Q: What does SCAN give for GeSb2SeTe3 [R3m] (remark: doubtful: it includes the strain energy of another functional's geometry)?
A: The ΔEf is -0.10 eV per atom.

Q: What does LDA give for Zn substituting for Ga (site 2 of 2) in YScGa4N6 [Cm] (8.33% Zn)?
A: The calculated maximum gap around the Fermi energy is 2.473 eV and the calculated HOMO-LUMO gap is 0.000 eV.

Q: What does PBE give for the (100) surface plane of AlGa2As3 [No. 119] (6.1 Å film)?
A: The ionization potential is 5.14 eV.

Q: What does LDA give for the (110) surface plane of gallium phosphide (3.9 Å film)?
A: The ionization potential is 5.70 eV.
When it is measured, the ionisation energy is 6.01 eV ((110) face).